Computed values

Compound	Symmetry	System	observed	Method	Remark	Result
monoclinic Y7In2Se3	No. 12	-1.5% biaxial strain in the (001) plane	-	r2SCAN meta-GGA	-	lattice constant a 6.565 Å; lattice constant b 11.36 Å; lattice constant c 8.901 Å; density 5.618 g/cm³; mean distance to the nearest neighbour 2.925 Å; shortest distance from Se to its first shell of neighbours 2.804 Å
TaSn2PtS8	P3m1	-	-	rev-vdW-DF2	-	volume 21.0 Å³ per atom
CaSnTe2	P4/mmm	-	-	r2SCAN meta-GGA	-	elastic constant C33 98.69 GPa; elastic constant C44 14.77 GPa; Poisson's ratio (Hill average) 0.249; longitudinal speed of sound in a polycrystal 3.790 km/s; transverse speed of sound in a polycrystal 2.191 km/s; elastic Debye temperature 226.4 K
Ta3HfO8	P2/c	-	-	r²SCAN-L	doubtful: it includes the strain energy of another functional's geometry	energy relative to the I4/mmm order -14.66 meV/atom
CaCu2In	R-3m	-	-	OFR2	-	volume 20.6 Å³ per atom
tetragonal BaCaMnO4	No. 107	on the lattice of BaSrMnO4	-	HSE06 hybrid DFT	-	calculated band gap 2.04 eV
V2SnO6	P-31m	no spin	-	DFT (PBEsol)	-	density of states within about 0.4 eV of the Fermi level 0.654 states/eV per atom; energy relative to the ferromagnetic start 31.19 meV per V atom
trigonal PbHg2SeTe2	No. 156	-	-	PBE0	-	calculated band gap 0.92 eV
tetragonal NaIn3As2Se2	No. 115	on the lattice of CuIn3As2Se2	-	PBEsol+D3(BJ)	-	calculated band gap 0.54 eV
VSSe	Cm	-	-	optB88-vdW	doubtful: it includes the strain energy of another functional's geometry	formation energy -1.01 eV per atom
trigonal Ba2CoZnO2S2	No. 156	-	-	HSE06 hybrid DFT	-	density 4.802 g/cm³; mean distance to the nearest neighbour 2.183 Å; lattice constant a 4.062 Å; lattice constant c 11.98 Å
β-lead dioxide	-	-0.5% biaxial strain in the (110) plane	unstrained PbO2 (P42/mnm): volume = 13.88 Å³/atom (diffraction)	r2SCAN meta-GGA	-	volume 14.1 Å³ per atom